First-principles data

An atomically thin sheet of Cd1 Cl4 Ni1 in C2/m, #12 (1L nanosheet) was studied in r2SCAN+rVV10, where its total magnetic moment per atom equals 0.33 Bohr magnetons per atom.
Mg2 O8 Si1 Sn1 Zn2 in Imm2, #44 was studied in GGA-PBEsol (remark: doubtful), where its directional harmonic mean hole mass ⟨1/m_h*⟩⁻¹ equals 2.132 mₑ.
Within PET-OMat-S (machine-learned potential), Cd3CoSe2S2 in Amm2 is found to have a B_0 of 51 GPa.
Within GGA-PBE, Co5 Fe2 in C2/m, #12 is found to have a volume of 11.2 Å³/atom.
Within GGA-PBEsol, gallium replacing beryllium (Ga_Be) in beta-quartz BeF₂ (1/9 substitution) is found to have an a-axis length of 4.893 Å, a cell parameter along the c axis of 5.503 Å, an avg. dopant–NN distance (4 neighbors) of 1.971 Å and a ΔV_atom/V_atom of 2.790 %.
Mn2Co2Al3In in Fmmm was studied in GGA-PBEsol, where its DOS near E_F (about ±0.4 eV) equals 0.813 states/eV per atom, its DOS spin polarization near E_F equals -40.70 % and its highest spin magnetic moment among all atomic sites equals 1.908 μ_B.
Bi1 Sb3 Se2 Te4 in Cm, #8 was studied in PET-OMAD-S (machine-learned potential) (remark: without LO-TO splitting), where its highest Γ-point phonon frequency equals 166 1/cm.
Within GGA-PBE, half-Heusler TiCoSb is found to have a volume of 17.0 Å³/atom.
a (001)-oriented C1 N4 Ti4 V1 surface in Immm, #71 (7.4 Å thick) was studied in GGA-PBE, where its computed band gap E_g equals 0.00 eV.
Within HSE, a (110)-oriented Ge1 Ru1 surface in Pm3̄m, #221 (4.3 Å thick) is found to have a work function Φ of 4.73 eV.
Within DFT-LDA, a neutral sulfur antisite on the selenium site (S_Se) in Ge2 S1 Se1 in Pmn2₁, #31 (32 atoms/cell) is found to have a computed width of the largest electronic gap close to E_F of 0.862 eV and a computed energy gap between occupied and unoccupied states of 0.862 eV. As measured, undoped Ge2 S1 Se1 (alloy, Pnma) has a band gap of 1.38 eV (polarised absorption and photoreflectance).
Within GGA-PBE, SnGe3 in P3m1 is found to have a DOS near E_F (about ±0.2 eV) of 0.083 states/eV per atom.
a (112̄0)-oriented Ga2 In1 P2 Sb1 surface in P3m1, #156 (8.1 Å thick) was studied in revPBE, where its ionization potential equals 4.64 eV.
Within GGA-PBEsol, Cl6 Cs2 Ga1 Li1 in P4/mmm, #123 is found to have a volume of 26.0 Å³/atom.
A (101̄0) thin film of Ru (~9 Å thick, outermost Ru replaced by Co) was studied in GGA-PBEsol, where its total magnetic moment per atom equals 0.36 Bohr magnetons per atom.
Within GGA-PBEsol, NbMoCN in P3m1 is found to have an a-axis length of 2.903 Å and a cell parameter along the c axis of 5.742 Å.
Within GGA-PBEsol, nitratine (NaNO₃) in R3̄c, #167 is found to have a computed width of the largest electronic gap close to E_F of 3.071 eV and a computed energy gap between occupied and unoccupied states of 3.071 eV.
Within DFT-LDA, Au1 Bi1 Te4 in P2/m, #10 is found to have a DOS near E_F (about ±0.4 eV) of 0.403 states/eV per atom.
The (11-20) surface of PbSb2O6-type CaSb2O6 in P-31m (5.3 Å film) was studied in PBE+D4, where its computed minimum direct band gap equals 1.752 eV.
Within GGA-PBEsol, chalcopyrite BeSnAs₂ is found to have a volume of 21.9 Å³/atom.
K1 S2 Sb1 in C2/c, #15 was studied in r²SCAN, where its volume equals 29.8 Å³/atom.
a (112̄0)-oriented Al2 O3 surface in R3m, #160 (6.0 Å thick) was studied in rigid-ion Morse (force field), where its surface energy equals 2.31 J/m². When Al2 O3 (phase not stated) is measured, the mean surface energy is 0.905 J/m² (polycrystal).
Within GGA-PBE, Bi3 O14 Sb1 Sn4 in R3̄m, #166 is found to have a ΔE_f of -1.38 eV per atom.
Within GGA-PBE, a (110)-oriented Co1 Fe1 Mn1 Pt1 surface in P4mm, #99 (8.2 Å thick) (remark: doubtful) is found to have a DOS near E_F (about ±0.2 eV) of 0.593 states/eV per atom.
A sheet of 2H-NbS2 in P63/mmc (2 layers) was studied in optB88-vdW, where its DOS near E_F (about ±0.2 eV) equals 0.913 states/eV per atom.
Within GGA-PBEsol, Mg1 N4 Si2 Zn1 in Pc, #7 is found to have an enthalpy of mixing ΔH_mix from the Pna21 end members ZnSiN₂ and MgSiN₂ of -3.545 meV per atom.
Manganese replacing hafnium (Mn_Hf) (site 2 of 2) in C5 Hf4 Ti1 in C2/m, #12 (1/12 substitution) was studied in vdW-DF2, where its DOS near E_F (about ±0.4 eV) equals 0.172 states/eV per atom, its DOS spin polarization near E_F equals 4.19 %, its net magnetic moment of the simulation cell (spin only) equals 2.599 μ_B and its highest spin magnetic moment among all atomic sites equals 2.631 μ_B.
a (010)-oriented wurtzite-derived ZnSiN₂ surface (6.2 Å thick) was studied in DFT-LDA, where its ionization potential equals 6.26 eV.
a (101)-oriented Ga1 Th2 surface in I4/mcm, #140 (9.1 Å thick) was studied in r²SCAN, where its work function Φ equals 3.13 eV.
Within GGA-PBE, a (001) slab of ferrite (Fe) (11.3 Å thick) is found to have a work function Φ of 3.90 eV. In experiments on it, the work function is 4.67 eV ((001) face).
An atomically thin sheet of Hf1 Se2 in P6₃/mmc, #194 (layer count 3) was studied in GGA-PBE, where its ionization potential equals 5.88 eV.
Within DFT-LDA, a (010)-oriented Bi1 I1 Se1 surface in Pnma, #62 (8.4 Å thick) (remark: doubtful: it includes the strain energy of another functional's geometry) is found to have a surface energy of 0.32 J/m².